GGA-PBE run on normal spinel Zn2SnO4, neutral tin vacancy, 28-atom simulation cell finished: mean outward shift of the defect site's first shell of neighbours = 0.240 Å, largest shift of a host atom = 0.247 Å
r²SCAN run on α-FeF3, neutral iron vacancy, 32-atom simulation cell (remark: not the ground state; doubtful) finished: net spin moment of the cell = 32 μB, largest spin moment on one atom = 4.329 μB
DFT-LDA run on 3R-MoS2 (R3m), neutral Mo-on-S antisite (site 2 of 2), under -1% of biaxial strain in the (0001) plane, 36-atom cell finished: net spin moment of the cell = 2 μB, largest spin moment on one atom = 1.770 μB
GGA-PBEsol run on orthorhombic MnAs (#62) finished: density of states within about 0.2 eV of the Fermi level = 0.533 states/eV per atom, spin polarisation near the Fermi level = -44.22 %, largest spin moment on one atom = 1.668 μB; vs expt.: MnAs (NiAs type, P63/mmc): ordered moment 3.5 μB (powder, for Mn, 130 K, magnetic form factor extrapolated to zero scattering vector, neutron diffraction)
GGA-PBEsol run on orthorhombic MgSiN2 (#33), (010)-oriented surface, film 9.7 angstroms in thickness finished: electron affinity = 2.60 eV
PET-MAD-S 1.6 (machine-learned potential) run on hexagonal MoWN2 (#187), neutral tungsten antisite on the molybdenum site, 32-atom simulation cell, with respect to the elemental phases finished: formation energy = 0.54 eV
GGA-PBEsol run on Hf2CN (R-3m), neutral C-on-N antisite, 28-atom cell, from the pure elements finished: formation energy = 1.93 eV
HSE run on orthorhombic SbAsTa2O8 (#34) (remark: doubtful: the step to a band edge, which was taken from another method's bands, may not hold here) finished: calculated band gap = 4.18 eV
WC run on CdSnSb2 (P3m1), neutral Sb vacancy (next to 3 Cd and 1 Sn), 36-atom cell, from the pure elements (remark: doubtful: it includes the strain energy of another functional's geometry) finished: formation energy = 0.93 eV
GGA-PBE run on monoclinic KFeTe2 (#15), substitutional nickel impurity at the iron site, +3% (010) epitaxial strain, dopant fraction 1/8 finished: substitution energy = 0.30 eV
revPBE run on tetragonal Pb2ZrTiO6 (#99), substitutional nitrogen impurity at the oxygen site (next to 1 Ti), 16.7% N-doped finished: net spin moment of the cell = 1 μB, largest spin moment on one atom = 0.844 μB
GGA-PBEsol run on tetragonal InAl2As3 (#119), (100)-oriented surface, film 8.2 angstroms in thickness finished: electron affinity = 4.20 eV
MACE-MPA-0 (machine-learned potential) run on hcp Tb (#194), (0001)-oriented surface, film 5.8 angstroms in thickness (remark: not the ground state) finished: surface energy = 0.76 J/m2
GGA-PBEsol run on orthorhombic V6O7F5 (#38), neutral carbon interstitial, 36-atom simulation cell finished: density of states within about 0.4 eV of the Fermi level = 0.502 states/eV per atom, spin polarisation near the Fermi level = 89.60 %, net spin moment of the cell = 20 μB, largest spin moment on one atom = 1.564 μB
PET-OMat-S (machine-learned potential) run on monoclinic Sc3GaBAl3N8 (#6) (remark: doubtful: the cell and its end members may not have kept one structure) finished: energy of mixing from Sc3Ga2Al3N8 and Sc3B2Al3N8 in the Pm structure = 32.81 meV/atom
GGA-PBEsol run on hexagonal VNbC2 (#187), (11-20)-oriented surface, film 7.3 angstroms in thickness finished: mean distance to the nearest neighbour = 2.020 Å, distance between the film's outermost nuclei = 5.941 Å, shortest distance between two atoms = 1.916 Å
RPBE run on orthorhombic TeO3 (#62), (100)-oriented surface, film 7.9 angstroms in thickness (remark: doubtful: it includes the strain energy of another functional's geometry) finished: surface energy = 0.89 J/m2
r²SCAN run on Hf2Zr2SeS3Te4, 2D form finished: ionization energy = 5.08 eV
PET-OMat-S+D3(BJ) (machine-learned potential) run on orthorhombic LiInSe2 (#33), neutral lithium antisite on the indium site, 32-atom simulation cell, with respect to the elemental phases finished: formation energy = 1.87 eV
GGA-PBE run on orthorhombic Ni2AlBi (#31), (100)-oriented surface, film 7.9 angstroms in thickness (remark: doubtful: it includes the strain energy of another functional's geometry) finished: surface energy = 0.99 J/m2
GGA-PBEsol run on WMoGe2, slab cut parallel to the (10-10) plane, ~8 Å thick, outermost Ge replaced by P finished: mean distance to the nearest neighbour = 2.479 Å, height between the outermost atoms = 7.069 Å, distance from a replaced site to the nearest atom of the rest of the film = 2.442 Å
PET-MAD-S 1.6 (machine-learned potential) run on monoclinic CdAl2SnSb4 (#8) finished: volume = 32.0 Å³/atom
revPBE run on orthorhombic MnNiF4 (#65), neutral fluorine vacancy (next to 1 Mn and 2 Ni), 24-atom simulation cell, with respect to the elemental phases (remark: doubtful: it includes the strain energy of another functional's geometry) finished: formation energy = 4.30 eV
GGA-PBE run on 3R-WS2 (R3m), sheet, 4 layers (remark: doubtful) finished: ionization energy = 4.92 eV; vs expt.: WS2 (R3m): ionisation energy 5.74 eV (film, 1 layer)
GGA-PBE run on trigonal Ga3AlN2As2 (#156) finished: lattice constant a = 3.626 Å, lattice constant c = 12.13 Å
r2SCAN+rVV10 run on rhombohedral AgP2BiSe6 (#148), 2D form, thickness of 3 layers (remark: doubtful) finished: electron affinity = 4.10 eV
PBE0@PBE run on rock-salt SrSe (#225), substitutional sulfur impurity at the selenium site, 1-in-16 replacement finished: calculated widest gap near the Fermi level = 3.879 eV, calculated gap between filled and empty levels = 3.879 eV; vs expt.: undoped SrSe (NaCl structure, Fm-3m): band gap 3.81 eV (2 K, indirect, X-Gamma)
GGA-PBE run on monoclinic Co2PtNi3Si6 (#6), substitutional palladium impurity at the nickel site (site 1 of 3), 16.7% Pd-doped finished: lattice constant a = 5.724 Å, lattice constant b = 3.268 Å, lattice constant c = 7.928 Å, mean distance from the doped site to its 11 nearest neighbours = 2.681 Å, change in volume per atom = 1.925 %
PBE+D3(BJ) run on bcc Au, (110)-oriented surface, film 9.2 angstroms in thickness finished: work function = 5.08 eV; vs expt.: Au (fcc, Fm-3m): work function 5.2 eV (single crystal, (110) face)
HSE06@PBE run on wurtzite ZnSe (P63mc), (10-10) surface, 6.9 Å film finished: ionization energy = 6.37 eV; vs expt.: ZnSe (F-43m): ionisation energy 6.82 eV (vacuum-cleaved surface)
HSE03 run on rhombohedral In2GaAlP4 (#160), neutral gallium antisite on the indium site (site 2 of 2), 32-atom simulation cell finished: calculated widest gap near the Fermi level = 1.534 eV, calculated gap between filled and empty levels = 1.534 eV; vs expt.: undoped Al0.25Ga0.25In0.5P (alloy, F-43m): band gap 2.25 eV (disordered alloy, at direct-indirect crossover composition)
PBE0@PBE run on cubic Cs2GeF6 (#225), (110)-oriented surface, film 13.0 angstroms in thickness finished: calculated band gap = 8.87 eV